Simulation summary

Compound & Space group & Case & Method & Remark & Result & measured \\
\hline
ordered SnS0.5Se1.5 & Pm & 2D form, 1 layer thick & PBE+D3 & - & calculated smallest direct gap 0.914 eV & - \\
ReAg2Cl6 & R-3 & sheet, 2 layers & PBE & - & ionization energy 6.2 eV & - \\
hafnium silicate & Cmmm & (010) facet, 6.5-Å-thick slab & PBEsol & - & electron affinity 5.3 eV & - \\
NaLiTiCoO4 & Cm & - & PBE & - & calculated band gap 0.2 eV & - \\
ordered Mg0.25Zn0.75O & P3m1 & - & HSE06@PBE & - & calculated widest gap near the Fermi level 2.962 eV; calculated gap between filled and empty levels 2.962 eV & Mg0.25Zn0.75O (alloy, wurtzite, P63mc): band gap = 3.8 eV (film, 300 K, optical absorption) \\
lithium iron(III) oxide & R-3m & (11-20) facet, 8.4-Å-thick slab & PBEsol & - & density of states within about 0.2 eV of the Fermi level 0.501 states/eV per atom; spin polarisation near the Fermi level -92.95 %; largest spin moment on one atom 3.150 μB & - \\
delta-tungsten mononitride & - & (11-20) facet, 7.1-Å-thick slab & PBEsol & - & work function 4.6 eV & WN (phase not stated): work function = 5 eV \\
ε-tantalum nitride & P-62m & (10-10) facet, 12.1-Å-thick slab & PBE & - & density of states within about 0.2 eV of the Fermi level 0.350 states/eV per atom & - \\
PtPdSi & I-4m2 & (100) surface, 4.1 Å film & PW91 & - & calculated band gap 0.0 eV & - \\
Na2BrF & P4/mmm & (110) surface, 5.6 Å film & PBE & - & calculated smallest direct gap 4.687 eV & - \\
ordered Ta0.5Nb0.5C & R-3m & O replacing C, 1 out of 14 & r2SCAN & - & density of states within about 0.4 eV of the Fermi level 0.336 states/eV per atom & - \\
cupric oxide & P42/mmc & (101) facet, 5.0-Å-thick slab & PBE & - & surface energy 0.7 J/m2 & - \\
ordered Sn0.25Si0.25Ge0.5 & R3m & neutral antisite Ge on the Si sublattice (site 2 of 2), 32-atom simulation cell, with respect to the elemental phases & PET-OMat-S (machine-learned potential) & - & formation energy -0.2 eV & - \\
Fe2PtPd & Pmmm & (110) facet, 8.7-Å-thick slab & PBE & - & net magnetic moment 1.7 μB/atom & - \\
ordered Sn0.5Ge0.5Se0.25S0.75 & - & 2D form & LDA & doubtful: it includes the strain energy of another functional's geometry & energy of mixing from SnGeSe2 and SnGeS2 as such sheets 17.58 meV/atom & - \\
ordered In0.5Ga0.5P0.75As0.25 & Cmm2 & neutral P vacancy (site 2 of 2), simulation box of 32 atoms & PBE & doubtful: the moment doesn't fit the electron count, so bands are partly filled on this k-mesh & net spin moment of the cell 0.852 μB; largest spin moment on one atom 0.051 μB & - \\
InBi & P4/nmm & (001) surface, 4.9 Å film & LDA & doubtful: it includes the strain energy of another functional's geometry & surface energy 0.4 J/m2 & - \\
tetragonal BaO2 & I4/mmm & (001) surface, 6.9 Å film & MACE-MPA-0 (machine-learned potential) & - & surface energy 0.4 J/m2 & - \\
ordered Al0.5Ga0.5P0.5As0.5 & R3m & - & PBE & - & volume 22 Å³/atom & - \\
CdCuGe & Ima2 & (010) facet, 6.3-Å-thick slab & PET-MAD-S 1.6 (machine-learned potential) & - & surface energy 0.7 J/m2 & - \\
ordered Mg0.2Hg0.2Zn0.6S & Cm & neutral antisite Hg on the Zn sublattice (site 1 of 3), 30-atom simulation cell, with respect to the elemental phases & SevenNet-l3i5 (machine-learned potential) & - & formation energy 1.4 eV & - \\
C2/c clinoferrosilite (ferrous metasilicate) & - & (001) facet, 7.5-Å-thick slab & r2SCAN+rVV10 & - & net magnetic moment 0.8 μB/atom & - \\
VWCN & R3m & (11-20) facet, 9.0-Å-thick slab & PBEsol & - & work function 4.5 eV & - \\
Ru2GeSi & P21 & (100) surface, 14.4 Å film & PBEsol & - & work function 4.7 eV & - \\